| formula | space group | system | experiment | method | result |
|---|---|---|---|---|---|
| wurtzite AlN | P6₃mc | uniaxially strained by +1% along [0001] | unstrained AlN (P63mc): volume = 10.43 Å³/atom (diffraction) | MEAM (force field) | mean atomic volume 10 Å³/atom |
| LiAgGa2S4 | I-42m | - | - | PBEsol | E_form -0.8 eV per atom |
| YSc₅WO₁₂ | P1 | - | - | r2SCAN | mean atomic volume 12 Å³/atom |
| BaPbTi₃O₈ | Cm | - | - | PBEsol | E_form -2.8 eV per atom |
| RbLi₂SeCl | I4mm | lattice parameters set to CsLi₂SeCl values | - | HSE06 | calculated band-gap energy 3.7 eV |
| W₂PtNi | Pmm2 | - | - | MACE-MPA-0 (machine-learned potential) | mean atomic volume 15 Å³/atom |
| BaAg₂TiF₈ | P2/m | -0.75% biaxial strain parallel to (100) | - | r2SCAN+rVV10 | mean atomic volume 15 Å³/atom |
| Ca₂Ga₂In | Immm | - | - | PBEsol | mean atomic volume 24 Å³/atom |